Simulation summary

When InB4NP4 in R3m, #160 is calculated with hybrid DFT (HSE06), the computed band gap is 1.24 eV.
When Mg2La2CuAgP4 in Cm is calculated with HSE12, the computed band gap is 1.36 eV.
We ran hybrid DFT (HSE06) on CdGa4P4Se in R3m, #160 and found that its computed band gap is 2.08 eV.
When Pt in Fm-3m is calculated with HISS, the computed band gap is 0.00 eV. Experiment gives it a band gap of 0 eV (a metal, no gap).
When ZrHfAg in P4/nmm, #129 (at the lattice parameters of ZrTaAg) is calculated with WC, the computed band gap is 0.00 eV.
We ran rMS-RPBEl on 2H-GaP ((11-20) biaxial strain, ε_∥ = +3%, ε_⊥ = 0) (remark: doubtful: the cell may not be fully relaxed) and found that its computed band gap is 1.39 eV. As measured, GaP (P63mc) has a band gap of 2.19 eV (nanostructure, film, 10 K, photoluminescence excitation).
We ran r²SCAN+D3(BJ)+SOC on ordered Cd0.5Hg0.5Te in P-4m2, #115 (superlattice, 3/3 stacking) (remark: doubtful: the gap is so narrow that the bands may be crossed or inverted) and found that its computed band gap is 0.06 eV.
We ran hybrid DFT (HSE06) on MgCdHg2SeTe3 in Cm and found that its computed band gap is 0.86 eV.
We ran hybrid DFT (HSE06) on Sr2CuO3 in Immm (-2% uniaxial strain along [001]) and found that its computed band gap is 0.00 eV. When unstrained Sr2CuO3 (single-chain cuprate, Immm) is measured, the band gap is 1.5 eV.
When MnSnF6 in R-3, #148 is calculated with hybrid DFT (HSE06) (remark: not the ground state), the computed band gap is 3.81 eV.
When Pb2SnI6 in R-3m, #166 is calculated with hybrid DFT (HSE06), the computed band gap is 2.64 eV.
When HfZr2S6 in P-31m is calculated with HSE06+D3, the computed band gap is 1.84 eV.
We ran DFT (LDA) on TaNbPd2 in P4mm and found that its computed band gap is 0.00 eV.
We ran AM05+U on O3-NaCoO2 in R-3m, #166 and found that its computed band gap is 2.28 eV.
When InBiSb2Se2Te4 in Pm, #6 is calculated with HSE06+D3(BJ), the computed band gap is 0.47 eV.
When wurtzite MgTe in P6_3mc, #186 (under 1 GPa) is calculated with DFT (r2SCAN), the computed band gap is 3.28 eV. Measurements on MgTe (β, wurtzite, P63mc) at ambient pressure find a band gap of 3.49 eV (direct).